First-principles data

1. Ag7Ti2Li9 (P4mm): r²SCAN calculated electronic band gap 0.00 eV
2. NaTl2VCl6 (C2/m): r2SCAN+U crystallographic density Dx 4.03 g/cm3, energy above the lowest-energy combination of other phases -8 meV per atom
3. OsSc (Pm-3m): r²SCAN calculated electronic band gap 0.00 eV
4. Mo11K5O31 (P2): r2SCAN+U average volume per atom 13.1 Å³/atom
5. PdRb2I5 (P4/mmm): r²SCAN average volume per atom 43.7 Å³/atom
6. SnInCo2Fe2Ti2 (R-3m): r²SCAN crystallographic density Dx 8.18 g/cm3, energy above the lowest-energy combination of other phases 95 meV per atom, cohesion energy 4.42 eV atom⁻¹, DOS at the Fermi level 0.53 per eV per atom
7. Bi3Tm2Tl5Te10 (C2/m): r2SCAN+rVV10 (remark: 4f moments left out) net magnetic moment μ 0.00 Bohr magnetons per atom
8. UO2(OH) (I4/m): r2SCAN+U crystallographic density Dx 6.45 g/cm3
9. Sn2InNi (P4/nmm): r²SCAN net magnetic moment μ 0.00 Bohr magnetons per atom
10. Li7N2Cl (R-3m): DD-r2SCANH bandgap difference (lowest direct − fundamental, DD-r2SCANH) 0.09 eV
11. BaHgO2 (R-3m): HSE06 net magnetic moment μ 0.00 Bohr magnetons per atom
12. Au2YCa (Fm-3m): GGA-PBE crystallographic density Dx 9.24 g/cm3, energy above the lowest-energy combination of other phases 32 meV per atom, cohesion energy 3.87 eV atom⁻¹, DOS at the Fermi level 0.72 per eV per atom
13. AlHSe (C2): r2SCAN+rVV10 heat of formation -0.57 eV atom⁻¹
14. Fe2Na3SbO6 (C2/m): GGA-PBE net magnetic moment μ 0.00 Bohr magnetons per atom
15. ScFeZn2O5 (P6_3/mmc): r2SCAN+U average volume per atom 11.6 Å³/atom
16. Tm4SrC2O3 (R-3m): r²SCAN (remark: 4f moments left out) net magnetic moment μ 0.00 Bohr magnetons per atom
17. Cu2BiNaO4 (Fmm2): r²SCAN crystallographic density Dx 6.86 g/cm3, energy above the lowest-energy combination of other phases 65 meV per atom, cohesion energy 3.87 eV atom⁻¹, DOS at the Fermi level 0.05 per eV per atom
18. NiYLi4Si2 (R-3m): GGA-PBE average volume per atom 16.2 Å³/atom
19. Pt6Pd2SrTe (P6/mmm): r²SCAN crystallographic density Dx 14.67 g/cm3, cohesion energy 4.87 eV atom⁻¹, DOS at the Fermi level 1.006 per eV per atom
20. RuO2 (P4_2/mnm): GGA-PBEsol room-temperature resistivity 40.8 μΩ·cm; vs observed: resistivity 35.2 μΩ cm (295 K)
21. ZrSnSe4 (Imm2): HSE06 calculated direct gap Eg^dir 1.23 eV
22. Zn2Sr3Ge2 (Immm): r²SCAN calculated electronic band gap 0.00 eV
23. NbCrO4 (Cmmm), start: r²SCAN: DFT (r2SCAN) starting DFT (r2SCAN) gap for G0W0 0.59 eV
24. CoNiBi4O8 (P4/n): r2SCAN+U net magnetic moment μ 0.00 Bohr magnetons per atom
25. AgPS3 (C2/m): r2SCAN+rVV10 net magnetic moment μ 0.00 Bohr magnetons per atom
26. Ba2BF7 (I-4m2): GGA-PBEsol net magnetic moment μ 0.00 Bohr magnetons per atom
27. BSe (R-3m): r2SCAN+rVV10 average volume per atom 16.2 Å³/atom
28. Fe2LuGe2 (P4/nmm): r²SCAN net magnetic moment μ 0.00 Bohr magnetons per atom
29. Zn3Na2Te4 (Ibam): HSE06 calculated electronic band gap 1.86 eV
30. Th6Pb2C (I4/mmm): r2SCAN+rVV10 crystallographic density Dx 12.05 g/cm3, cohesion energy 6.08 eV atom⁻¹, DOS at the Fermi level 1.092 per eV per atom
31. TaCrO4 (I4_1md): GGA-PBE bulk modulus 210 GPa; vs observed: TaCrO4 (alloy, P42/mnm): bulk modulus 181 GPa
32. Zn2Ni2Y3Si4 (C2/m): r²SCAN net magnetic moment μ 0.00 Bohr magnetons per atom